Calculated properties

ordered In<sub>0.5</sub>Ga<sub>0.5</sub>P<sub>0.25</sub>As<sub>0.75</sub> [No. 160] / DFT (LDA) / calculated band gap: 0.00 eV
LiFe<sub>2</sub>ZnAs<sub>2</sub> [No. 99], +1% uniaxial strain along [001] / SCAN / calculated band gap: 0.00 eV
Mo2Se3Te [P-3m1] / optB86b-vdW / calculated band gap: 0.35 eV; vs measured: Mo2Se3Te (alloy, P63/mmc): optical gap = 1.42 eV (1 layer, photoluminescence peak)
ordered Sn<sub>0.2</sub>Ge<sub>0.8</sub>S [No. 139] / DFT (r2SCAN) / calculated band gap: 0.00 eV
ordered HfSe<sub>1.25</sub>Te<sub>0.75</sub> [No. 8], Cm order with 54% unlike pairs / RPBE / calculated band gap: 0.00 eV
alpha-LiAlO<sub>2</sub>, +2.4% uniaxial strain along [1-100], other dimensions held / vdW-DF-C09 / calculated band gap: 5.78 eV
YPtMg [No. 189] / DFT-PBEsol / calculated band gap: 0.00 eV
ordered W<sub>0.5</sub>Mo<sub>0.5</sub>SSe [No. 187] / SCAN / calculated band gap: 0.95 eV; vs measured: W0.5Mo0.5SSe (alloy, P63/mmc): optical gap = 1.74 eV (nanostructure, UV-Vis absorbance)
chalcopyrite AgInSe<sub>2</sub> / PW91 / calculated band gap: 0.00 eV; vs measured: band gap = 1.24 eV (chalcopyrite, direct)
Ti<sub>3</sub>Nb<sub>2</sub>Cr<sub>3</sub>N<sub>8</sub> [No. 6], +3.6% biaxial strain in the (010) plane / DFT-PBEsol / calculated band gap: 0.00 eV
CdS5 [Pmn21] / HSE06@PBE / calculated band gap: 1.76 eV
Pd<sub>6</sub>Ge<sub>2</sub>Si [No. 174] / RPBE / calculated band gap: 0.00 eV
MnCl<sub>2</sub> [No. 12] / DFT (LDA) / calculated band gap: 1.36 eV
ZrSe<sub>2</sub> [No. 137] / hybrid DFT (HSE06) / calculated band gap: 1.18 eV; vs measured: ZrSe2 (phase not stated): band gap = 1.2 eV (single crystal, 298 K, indirect, E perpendicular to c, optical transmission)
NaNbS<sub>2</sub> [No. 194], -1.5% biaxial strain in the (0001) plane / HSE06@PBE / calculated band gap: 1.05 eV
GeSi4C5 [P3m1] / DFT-PBE / calculated band gap: 1.48 eV